DFT results

rhombohedral CrI3 (chromium triiodide) [R-3], freestanding sheet, 1-layer-thick film | HSE06+D3(BJ) | calculated E_gap: 1.94 eV; vs observed: CrI3 (R-3): optical gap 1.5 eV (film, 1 layer, differential reflectance)
orthorhombic Sc3Te4 [Pbam] | LDA | DOS within ~0.4 eV of E_F: 0.432 states/eV per atom
triclinic Sn2Ge5 [P-1], neutral germanium-on-tin antisite (next to 3 Ge and 1 Sn), 28-atom host supercell, Sn-rich regime | r2SCAN | E_f: -0.12 eV
(11-20) hexagonal Hf3Ti2In3 surface [P63/mcm], slab thickness = 8.2 Å | HSE12s | DOS within ~0.2 eV of E_F: 1.035 states/eV per atom
(110) tetragonal Co3Al2Si surface [P4/mmm], slab thickness = 5.9 Å | MACE-MPA-0 (machine-learned potential) | E_surf: 1.74 J/m²
tetragonal La2IrRhP2O2 [P-4m2], rhodium-site molybdenum, 1 out of 4 | r2SCAN | unit-cell parameter a: 4.037 Å | c lattice constant: 8.603 Å | mean dopant–neighbour distance over the 4 closest atoms: 2.340 Å | relative change in mean atomic volume: 0.703 %
Y2FeGa6, (111)-oriented slab, ~15 Å thick, indexed on the ordered crystal's axes, outermost Ga replaced by Al | PBEsol | average nearest-neighbor distance ⟨d_NN⟩: 2.537 Å | distance between the outermost atomic planes: 13.05 Å | first-neighbor distance from a substitutional site to the film's host atoms: 2.440 Å
triclinic FeN4 (iron tetranitride) [P-1] | HSE06 | magnetization M: 0.00 μB/atom
ZrNb2C2, (100)-oriented slab, ~10 Å thick, indexed on the ordered crystal's axes, outermost C replaced by Si | HISS | calculated E_gap: 0.00 eV
(010) monoclinic Sn5S6 surface [C2/m], slab thickness = 16.9 Å | HSE06 | calculated E_g (direct): 0.799 eV
cubic MgAgP [F-43m], neutral phosphorus-on-magnesium antisite, cell size N_atoms = 24 | PBEsol (remark: doubtful) | net spin magnetic moment per cell: 0.407 μB | maximum atom-resolved spin moment: 0.073 μB
tetragonal Cu2ZnSnS4 (CZTS) [I-42m], tin-site rhenium, 1 out of 5 | mBEEF (remark: doubtful: it includes the strain energy of another functional's geometry) | ΔE_sub: 2.09 eV
trigonal CuRhF6 [P-31c], neutral rhodium-on-copper antisite, cell size N_atoms = 48 | PBEsol | net spin magnetic moment per cell: 10 μB | maximum atom-resolved spin moment: 0.773 μB
diamond cubic Si [Fd-3m], Nb substituting for Si, 1 in 32 | LC-ωPBE | calculated largest spacing between adjacent energy levels near the Fermi level: 0.788 eV | calculated HOMO-LUMO gap: 0.000 eV | net spin magnetic moment per cell: 1 μB | maximum atom-resolved spin moment: 0.676 μB; vs observed: undoped Si (cubic, Fd-3m): band gap 1.12 eV (298 K)
Hf3Ir3GaGe2 [P-62m], (10-10) surface, 11.3 Å film | PET-OMAD-S (machine-learned potential) | E_surf: 2.38 J/m²
Na2AgCl3 [Fmmm] | r2SCAN | C44: 11.12 GPa | Poisson's ratio from the Hill-averaged bulk and shear moduli: 0.315 | longitudinal wave speed c_L in a polycrystal: 4.053 km s⁻¹ | polycrystalline transverse sound velocity: 2.108 km s⁻¹ | θ_D from elastic constants: 251.5 K
CaCu11Si [P-1], neutral Cu vacancy (next to 10 Cu), 26-atom cell | r2SCAN | average outward relaxation of the first-neighbor shell around the defect: -0.038 Å | maximum host-atom displacement Δr_max: 0.100 Å
orthorhombic TaNbW6 [Cmmm], neutral carbon interstitial, cell size N_atoms = 32 | PBEsol | DOS within ~0.4 eV of E_F: 0.427 states/eV per atom
tetragonal Cu2RhAl3 [P4/mmm] | PBEsol | atomic volume: 13.0 Å³/atom
orthorhombic ZnHg4S2Se3 [F222] | LDA | calculated E_gap: 0.00 eV
AuAlS2 [Ibam] | vdW-DF2 | hole conductivity effective mass (directional harmonic mean): 0.390 m_e | arithmetic mean of the Voigt and Reuss shear moduli: 13.69 GPa | E_Hill: 34.68 GPa | Poisson's ratio from the Hill-averaged bulk and shear moduli: 0.266
triclinic Al6PAsSb4 [P1], neutral phosphorus self-interstitial, cell size N_atoms = 48 | HSE06 | calculated largest spacing between adjacent energy levels near the Fermi level: 1.085 eV | calculated HOMO-LUMO gap: 1.085 eV | net spin magnetic moment per cell: 1 μB | maximum atom-resolved spin moment: 0.306 μB
(010) orthorhombic V2TaNbO8 surface [Immm], slab thickness = 9.8 Å | PBEsol | DOS within ~0.2 eV of E_F: 0.432 states/eV per atom | spin polarisation of the electronic states near the Fermi level: 55.71 % | maximum atom-resolved spin moment: 1.713 μB
tetragonal VHfTaC3 [I4mm] | HISS+SOC | DOS within ~0.2 eV of E_F: 0.336 states/eV per atom